Simulation summary

PET-OMat-S (machine-learned potential) run on ordered Ge0.5Sn2.5N4 (space group R-3m) finished: lowest zone-center optical phonon frequency (negative if imaginary) = 102.3 cm⁻¹
DFT-r2SCAN run on TaVO5 (space group Pm), at 4.5 GPa finished: reciprocal of the direction-averaged inverse hole effective mass = 1.862 m_e
GFN1-xTB (tight binding) run on zinc-blende InP, under uniaxial strain of -3% in the [110] direction finished: average volume per atom = 26.4 Å^3/atom; vs observed: unstrained InP (F-43m): volume = 25.03 Å³/atom (diffraction)
rigid-ion Morse (force field) run on α-Al2O3 (space group R-3c) finished: energy difference ΔE with respect to the C2/m phase = -32.57 meV per atom